First-principles data

With r2SCAN, we obtain for an aluminum atom occupying a carbon lattice site (Al(C)) (site 1 of 2) in Si6C (R3m, rhombohedral) (1 in 8) a lattice constant a of 3.673 Å, a lattice constant c of 63.63 Å, a mean distance from the doped site to its 4 nearest neighbours of 2.411 Å and a change in volume per atom of 2.288 %.
Calculations on Zr3CoRuSn3 (P-62c, hexagonal) with r2SCAN yield a volume of 19.6 Å³ per atom.
Calculations on Ga substituting for In in InAl4P3Sb2 (R3m) (1 in 4) with HSE06 yield a calculated widest gap near the Fermi level of 1.146 eV and a calculated gap between filled and empty levels of 1.146 eV.
With LDA, we obtain for Mn2Au10AlIn (I4/mmm, tetragonal) a magnetic moment of 0.61 μB per atom.
With PET-MAD-S 1.6 (machine-learned potential), we obtain for SrCaGe (P-62m, hexagonal) a bulk modulus of 35 GPa.
Calculations on neutral antisite copper on the tellurium sublattice (Cu(Te)) in Sc6CuTe2 (P-62m, hexagonal) (27-atom cell, from the pure elements) with PBEsol yield a formation energy of 3.07 eV.
Calculations on neutral antisite vanadium on the tantalum sublattice (site 2 of 2) in Ta2NbV3N6 (P-6, hexagonal) (36-atom cell) with HSE06 yield a density of states within about 0.4 eV of the Fermi level of 0.175 states/eV per atom.
In experiments on Cu2CdGeSe4 (I-42m), the band gap is 1.2 eV (tetragonal stannite, single crystal, 300 K, optical absorption). With HSE06, we obtain for stannite Cu2CdGeSe4 (I-42m, tetragonal) (remark: doubtful) a calculated widest gap near the Fermi level of 0.922 eV.
Calculations on an antimony atom occupying a tellurium lattice site (Sb(Te)) in Pb4S2SeTe (P4mm, tetragonal) (1 in 4) with HSE06 (remark: doubtful) yield a net spin moment of the cell of 0.000 μB and a largest spin moment on one atom of 0.000 μB.
Calculations on a neutral vacant sulfur site (Va(S)) (next to 3 Sn) in Sn2PtS2Se4 (P3m1, trigonal) (36-atom cell, from the pure elements) with r2SCAN+rVV10 yield a formation energy of 1.95 eV.
Calculations on the (110) surface of Sr2CaIn2As4 (C2/m) (8.1 Å film) with HSE06 yield a calculated smallest direct gap of 0.618 eV.
With r2SCAN, we obtain for Sn substituting for In in SrPtAuIn (R3m) (1 in 8) a lattice constant a of 4.673 Å, a lattice constant c of 15.66 Å, a mean distance from the doped site to its 6 nearest neighbours of 2.776 Å and a change in volume per atom of 0.115 %.
With r2SCAN+D4, we obtain for a boron atom occupying a silicon lattice site (B(Si)) in K3SiTe3 (C2/m, monoclinic) (1 in 4) a net spin moment of the cell of 1 μB and a largest spin moment on one atom of 0.175 μB.
With optPBE-vdW, we obtain for Ga substituting for Si in Ni6BSi2 (P31m) (1 in 6) a density of states within about 0.4 eV of the Fermi level of 0.551 states/eV per atom.
With HSE06, we obtain for neutral interstitial manganese (Mn(i)) in InMnVF6 (P312, trigonal) (27-atom cell) a calculated widest gap near the Fermi level of 2.328 eV, a calculated gap between filled and empty levels of 0.000 eV, a net spin moment of the cell of 28 μB and a largest spin moment on one atom of 4.655 μB.
With r2SCAN, we obtain for GaAl2B2P4N (Imm2) an electron effective mass of 0.33 electron masses.
Calculations on a (11-20)-oriented KTlO2 surface (R-3m, rhombohedral) (8.6 Å film) with PBEsol yield an ionization energy of 4.70 eV.
Calculations on a (010)-oriented CuSbSe surface (Pnma, orthorhombic) (8.2 Å film) with TASK yield a work function of 4.84 eV.
Calculations on a bismuth atom occupying a strontium lattice site (Bi(Sr)) in cubic double perovskite Sr2AlTaO6 (1 in 8) with r2SCAN yield a net spin moment of the cell of 1 μB and a largest spin moment on one atom of 0.318 μB.
Calculations on a (100)-oriented SrCuO2 surface (Cmcm, orthorhombic) (5.4 Å film) with PBEsol yield a work function of 2.94 eV.
With HSE06, we obtain for In2GaP2As (Cm, monoclinic) a calculated widest gap near the Fermi level of 1.195 eV and a calculated gap between filled and empty levels of 1.195 eV.
With HISS, we obtain for a (101)-oriented MgHf4In5 surface (P4/mmm, tetragonal) (9.2 Å film) a work function of 3.81 eV.
With HSE06, we obtain for the (11-20) surface of MgZrO3 (R-3) (8.0 Å film) a surface energy of 1.55 J/m².
With HSE06, we obtain for a neutral vacant oxygen site (Va(O)) (site 1 of 9) in Al2O3 (Pm, monoclinic) (30-atom cell, Al-rich) a formation energy of 1.45 eV.